Crystal & Space group & System & Functional & Remark & Result & measured \\
\hline
monoclinic hafnium oxide & - & (010) surface, film thickness 10.3 Å & GGA-PBEsol & - & E_surf 2.75 J/m^2 & - \\
rutile-type silica & - & (110) surface, film thickness 14.7 Å & GGA-PBE & - & electron affinity 3.85 eV & SiO2 (amorphous): electron affinity 0.9 eV (298 K) \\
β-potassium carbonate & - & - & HSE06@PBE & - & calculated largest spacing between adjacent energy levels near the Fermi level 5.848 eV; calculated E_gap (HOMO-LUMO) 5.848 eV & - \\
HfZrCrN3 & I4mm & (110) surface, film thickness 4.5 Å & GGA-PBE & - & calculated E_gap 0.00 eV & - \\
CaC2 (calcium carbide) & I4/mmm & (001) surface, film thickness 9.5 Å & GGA-PBEsol & - & IP 6.07 eV & - \\
Si3GeSn2 & P3m1 & (11-20) surface, 8.4-Å-thick slab passivated with hydrogen & GGA-PBE & - & IP 4.68 eV & - \\
ordered Cd0.5Mg0.5S0.5Te0.5 & P3m1 & (11-20) surface, film thickness 8.6 Å & DFT-LDA & - & electron affinity 4.26 eV & - \\
ordered Si1.5Ge0.5C & Cc & (010) surface, film thickness 15.2 Å & MS2 & - & WF 4.96 eV & - \\
Bi2Sb2Se3Te3 & Cm & sheet, 1 layer & PBE+D3(BJ) & - & average distance from each atom to its closest neighbor 2.913 Å; thickness excluding van der Waals radii 7.449 Å; unit-cell edge length a 4.176 Å; unit-cell edge length b 7.232 Å & - \\
Na2Sr2CS & P-6 & neutral C interstitial, 36-atom cell, from the pure elements & PET-OMat-S+D3(BJ) (machine-learned potential) & - & formation energy -0.63 eV & - \\
ordered Ta0.75Nb0.25P & C2 & - & MACE-MPA-0 (machine-learned potential) & - & incompressibility 212 GPa & - \\
ordered Sn0.5Ge0.5S0.5Se0.5 & Pmc21 & freestanding sheet, 2L & HSE06@PBE & - & calculated E_gap 1.34 eV & - \\
Nb2AsP & Imm2 & (100) surface, 6.7 Å film & PET-OMAD-S (machine-learned potential) & - & E_surf 2.48 J/m^2 & - \\
TiNbC2 & R-3m & (11-20) surface, film thickness 4.6 Å & GGA-PBEsol & - & WF 3.93 eV & - \\
IrCoSi2 & P21 & (001) surface, film thickness 13.7 Å & GGA-PBE & - & WF 4.64 eV & - \\
Cu (copper) & Fm-3m & - & GGA-PBEsol & - & volume 11.5 Å3/atom & volume 11.60 Å³/atom (diffraction) \\
1T-tin disulfide & - & freestanding sheet, 2L & PBE+D3(BJ) & - & harmonic mean of the directional hole effective masses 0.452 m_0 & - \\
BiSbSe3 & R3m & freestanding sheet, 1 ML & DFT-LDA & - & calculated direct gap Eg,dir 1.015 eV & - \\
Sn2GeSe6 & P-31m & freestanding sheet, 1 ML & HSE06@PBE & - & calculated E_gap 1.02 eV & - \\
MgZn2O3 & C2/m & (100) surface, film thickness 4.5 Å & DFT-LDA & - & WF 4.58 eV & - \\
Bi3V3N8 & Pm & point defect Hf_V (site 3 of 3), site fraction 1/6 & GGA-PBEsol & - & calculated largest spacing between adjacent energy levels near the Fermi level 0.647 eV; calculated E_gap (HOMO-LUMO) 0.000 eV & - \\
Ti2WSi6 & C222 & neutral point defect Ti_W, 36-atom cell, chemical potentials of the pure elements & MACE-MPA-0 (machine-learned potential) & - & formation energy -0.52 eV & - \\
Ba2SnTiO6 & Fm-3m & point defect Nb_Ti, site fraction 1/4 & GGA-PBE & doubtful & energy of substitution 1.80 eV & - \\
rock-salt titanium nitride & Fm-3m & - & PET-OMat-S (machine-learned potential) & - & E_form -1.78 eV atom⁻¹ & formation enthalpy -338 kJ/mol, or -1.752 eV/atom (fcc) \\